DFT results

Q: What does HSE06 give for B7As3Sb4 in R3 (-3.6% biaxial strain in the (0001) plane, other dimensions held)?
A: The theoretical energy band gap is 1.23 eV.

Q: What does HSE06 give for Mg₄TiSnO₈ in P1̄ (-0.5% biaxial strain in the (001) plane)?
A: The theoretical energy band gap is 4.32 eV.

Task: estimate the DD-PBE0 result for Cs₃SO₄H in P4̄3m (+2% uniaxial strain along [111], other dimensions held).
Answer: theoretical energy band gap 5.60 eV

Task: estimate the HSE06 result for NiZn2O4 in Imma (-0.75% biaxial strain in the (010) plane) (remark: doubtful).
Answer: theoretical energy band gap 0.77 eV

Q: What does HSE06+D3(BJ) give for SrSb₄O₆Br₂ in I4/mmm?
A: The theoretical energy band gap is 1.09 eV.

Task: estimate the DD-r2SCANH result for LiHfRhGe in F-43m.
Answer: theoretical energy band gap 2.07 eV

Task: estimate the r2SCAN+D3(BJ) result for C₈H₆Te₂ in P2₁/c.
Answer: theoretical energy band gap 2.11 eV

Q: What does LAK give for In₂AlPAs₂ in Pm (+2% uniaxial strain along [001], other dimensions held)?
A: The theoretical energy band gap is 1.17 eV.

Q: What does r2SCAN+D3(BJ) give for SrBi2S4 in R3m (R3m order with 20% unlike pairs)?
A: The theoretical energy band gap is 0.00 eV.

Task: estimate the HSE06 result for RhNi₄ in I4/mmm.
Answer: theoretical energy band gap 0.00 eV

Q: What does GLLB-SC give for C₁₂H₁₄Cl₄N₄O₂Pt in P1̄ (at 1.5 GPa)?
A: The theoretical energy band gap is 3.29 eV.

Task: estimate the r2SCANh result for Au₂HfS₂Se in C2/m.
Answer: theoretical energy band gap 0.89 eV

Q: What does HISS give for In4NP2As in C2?
A: The theoretical energy band gap is 0.73 eV.

Task: estimate the PBEsol result for Ba2N6IBr in Pm.
Answer: theoretical energy band gap 3.20 eV

Task: estimate the HSE06 result for Hg₂Mn₂STe₃ in Pmmm.
Answer: theoretical energy band gap 0.00 eV

Q: What does M06-SX give for SrZnBiSb in I4/mmm?
A: The theoretical energy band gap is 0.00 eV.

Q: What does HSE06 give for MgMnSi in P4/nmm?
A: The theoretical energy band gap is 0.00 eV.

Task: estimate the DD-r2SCANH result for C₆H₅FN₂O₂ in P2₁/c.
Answer: theoretical energy band gap 5.41 eV

Task: estimate the DD-r2SCANH result for InAlO₃ in R3c (-1.5% biaxial strain in the (0001) plane).
Answer: theoretical energy band gap 5.57 eV

Task: estimate the HSE06 result for Sc₄CoCu₂Ga in R3̄m (+2.4% biaxial strain in the (10-10) plane, other dimensions held).
Answer: theoretical energy band gap 0.00 eV

Q: What does HSE06+D3 give for CBr₄ in I4̄2m (at 2 GPa)?
A: The theoretical energy band gap is 3.80 eV.

As measured, CaTe (Fm-3m) has an optical gap of 4.1 eV.
Q: What does r2SCAN50 give for CaTe in Pm3̄m?
A: The theoretical energy band gap is 2.48 eV.

Q: What does HSE06 give for Sr₄SiGe₃ in Cm?
A: The theoretical energy band gap is 0.00 eV.

Q: What does HSE06 give for In4GaN4Bi in R3m?
A: The theoretical energy band gap is 0.00 eV.

Task: estimate the HSE06 result for NbV₂Si in Ama2 (-0.5% biaxial strain in the (100) plane).
Answer: theoretical energy band gap 0.00 eV

Task: estimate the optB86b-vdW result for Ta₄AuC₂As in P6̄m2 (+1.6% biaxial strain in the (0001) plane).
Answer: theoretical energy band gap 0.00 eV

Task: estimate the HSE06 result for B₂In₃N₄P in I4̄m2.
Answer: theoretical energy band gap 0.77 eV

Q: What does HSE06 give for Hf2MoPt in P4/mmm?
A: The theoretical energy band gap is 0.00 eV.

Task: estimate the rev-vdW-DF2 result for HfNbSe₂Te₂ in C2/m (+1% biaxial strain in the (100) plane).
Answer: theoretical energy band gap 0.00 eV

Q: What does HSE06+D3(BJ) give for LiO₂Br in P4₂/ncm?
A: The theoretical energy band gap is 2.92 eV.

Task: estimate the TASK result for C2H5Cl in P21/c.
Answer: theoretical energy band gap 7.10 eV

Q: What does WC give for Hg2STe in Pmc21?
A: The theoretical energy band gap is 0.00 eV.